First-principles data

Calculations on Ga2TeSe (space group P3m1) with PBE+rVV10L yield a computed band gap of 0.17 eV. Measurements on GaTe0.5Se0.5 (alloy, monoclinic, C2/m) find a band gap of 1.8 eV (nanostructure, photoluminescence). With PBE+D3(BJ), we obtain for ZrSnTe (space group P4/nmm, #129) a computed band gap of 0.00 eV. With HSE, we obtain for ScTaO4 (space group Pnc2) a computed band gap of 5.23 eV. Calculations on TaMnRuAl (space group F4̄3m, #216) (-0.5% (001) biaxial strain) with LDA yield a computed band gap of 0.00 eV. Calculations on Ti2TaNbN4 (space group R3m) (+0.8% biaxial strain in the (0001) plane) with r²SCAN yield a computed band gap of 0.00 eV. Calculations on WSSe (space group P-3m1) (-0.75% uniaxial strain along [11-20]) with B3LYP yield a computed band gap of 1.71 eV. Experimentally, WSSe (P3m1) has an optical gap of 1.84 eV (film, 1 layer, photoluminescence band centre). With GGA-PBE, we obtain for Cd₄Zn₄STe₇ (space group Cm, #8) (+1% (100) biaxial strain) a computed band gap of 0.49 eV. Calculations on zinc selenide (ZnSe) (lattice parameters set to ZnS values) with HSE06@PBE yield a computed band gap of 2.89 eV. As measured, ZnSe (F-43m) has a band gap of 2.7 eV (p-type). Calculations on BST50 (BaSrTi₂O₆) (space group Cm, #8) (+0.5% [100] uniaxial strain) with GGA-PBEsol yield a computed band gap of 2.03 eV. Experiment gives Ba0.5Sr0.5TiO3 (alloy, Pm-3m) an optical gap of 3.2 eV (film, spin-coated at 8000 rpm on Si(100), annealed 850 C, reflectance Tauc plot). With PBE0@PBE, we obtain for thortveitite-type magnesium pyroarsenate (space group C2/m, #12) a computed band gap of 5.84 eV. With GGA-PBEsol, we obtain for AgCuCoSn (space group Pmm2, #25) (+1.5% [010]/[100] shear strain) a computed band gap of 0.00 eV. With GGA-PBEsol, we obtain for BaPbSn2O6 (space group P4/mmm) (+1% uniaxial strain along [001]) a computed band gap of 0.94 eV. Calculations on PdSi₂ (space group P6₃/mmc, #194) with GGA-PBE yield a computed band gap of 0.00 eV. With HSE03, we obtain for rock salt tin(II) telluride (space group Fm3̄m, #225) (remark: doubtful: the gap is so narrow that the bands may be crossed or inverted) a computed band gap of 0.13 eV. Measurements on SnTe (Fm-3m) find a band gap of 0.18 eV (NaCl type, at L). Calculations on stishovite (SiO2) (space group P42/mnm) with HSE06@PBE yield a computed band gap of 7.31 eV. Measurements on it find an optical gap of 8.75 eV (single crystal, 290 K, optical absorption threshold). With PBE+D3(BJ), we obtain for PbSnO2 (space group P4/nmm) (+1.6% biaxial strain in the (001) plane, other dimensions held) a computed band gap of 0.93 eV. With LDA, we obtain for barium indate (Ba₂In₂O₅) (space group Ima2, #46) a computed band gap of 0.93 eV. Measurements on Ba2In2O5 (Ima2) find an optical gap of 2.94 eV (at an unstated temperature, by diffuse reflectance spectroscopy, on a polycrystal). With GGA-PBE, we obtain for KBiTi₂O₆ (space group Fm3̄m, #225) (at 2 GPa) a computed band gap of 1.48 eV. In experiments on K0.5Bi0.5TiO3 (alloy, P4mm) at ambient pressure, the optical gap is 3.01 eV (ceramic, direct, (αhν)^2 plot, UV-visible Tauc plot). Calculations on Cd2AsI (space group R3m) with HSE yield a computed band gap of 0.55 eV. Calculations on CoFe (space group Cm, #8) with LDA yield a computed band gap of 0.00 eV. In experiments on CoFe (phase not stated), the band gap is 0 eV (metallic, no gap). Calculations on NaLiCu₂Se₂ (space group Immm, #71) with r²SCAN yield a computed band gap of 1.22 eV. Calculations on Ge₂SbAuTe₅ (space group P3m1, #156) (+2% (0001) biaxial strain) with GGA-PBE yield a computed band gap of 0.00 eV. With B3LYP, we obtain for NbFeSb (space group F-43m) (+4.5% shear strain between [001] and [110]) a computed band gap of 1.59 eV. In the lab, unstrained NbFeSb (F-43m) shows a band gap of 0.41 eV (room-temperature FTIR reflectance). Calculations on PSe (space group P3̄m1, #164) (+1.5% [112̄0] uniaxial strain) with LDA yield a computed band gap of 0.00 eV. With PBEsol0, we obtain for SnSiO₄ (space group Cmmm, #65) a computed band gap of 4.76 eV. With GGA-PBE, we obtain for CdZn₄SSe₄ (space group Imm2, #44) a computed band gap of 1.24 eV. Calculations on MgAu₄Sn (space group F4̄3m, #216) with optB88-vdW yield a computed band gap of 0.00 eV. Calculations on pyrochlore silver tantalate (space group Fd3̄m, #227) with HSE yield a computed band gap of 2.47 eV. Calculations on anatase TiO2 (space group I41/amd) (at 9 GPa) with rSCAN yield a computed band gap of 2.44 eV. As measured, TiO2 (anatase, I41/amd) at ambient pressure has a band gap of 3.3 eV (298 K, stated as direct). With PBE0@PBE, we obtain for MgZnO2 (space group P3m1) (-2.25% uniaxial strain along [11-20]) a computed band gap of 3.80 eV. In the lab, Mg0.5Zn0.5O (alloy) shows a band gap of 4.5 eV (film). Calculations on layered hexagonal aluminum nitride with GW (G₀W₀@LDA) yield a computed band gap of 4.98 eV. When AlN (P63mc) is measured, the band gap is 6.1 eV. With rSCAN, we obtain for rock-salt ZrN (space group Fm-3m) (+3% uniaxial strain along [111]) a computed band gap of 0.00 eV. Measurements on unstrained ZrN (Fm-3m) find a band gap of 0 eV (a metal, no gap).